Simulation summary

GGA-PBEsol run on zinc-blende mercuric telluride finished: cell parameter a = 6.517 Å [observed: a = 6.453 Å]
GGA-PBEsol run on CdHgZnS3 (space group #156), neutral Hg_Zn defect, +2% biaxial epitaxial strain on (0001) (ordered-phase indexing), 24-atom simulation cell finished: calculated maximum gap around the Fermi energy = 0.480 eV, calculated ε(lowest unoccupied) − ε(highest occupied) = 0.480 eV
GGA-PBE run on Cd3ZnSe3S (space group Pm) finished: heat of formation = -0.65 eV atom⁻¹
HSE03 run on GeSb2Se4 (space group R3m), sheet, 1 layer finished: calculated lowest direct bandgap = 0.552 eV
GGA-PBE run on Ti2NbTa2C5 (space group Cm), neutral Ti-on-Ta antisite (site 1 of 2), 30-atom cell, from the pure elements finished: formation enthalpy = -0.49 eV
PW91 run on ordered Sr1.5Ca1.5AuZn0.5Hg0.5 (space group #38) finished: calculated bandgap energy = 0.00 eV
GGA-PBE run on CsCl-type potassium iodide, (110) slab, film 9.2 angstroms in thickness finished: average nearest-neighbour interatomic distance = 3.703 Å, distance between the top and bottom atomic planes of the slab = 6.193 Å, min. internuclear distance = 3.651 Å
MACE-MPA-0 (machine-learned potential) run on rhombohedral vanadium trioxide (remark: doubtful: it relaxed to a cell whose proportions differ from the given one's by over 8%) finished: volume per atom = 10.7 Å³/atom [observed: volume 9.88 Å³/atom (diffraction)]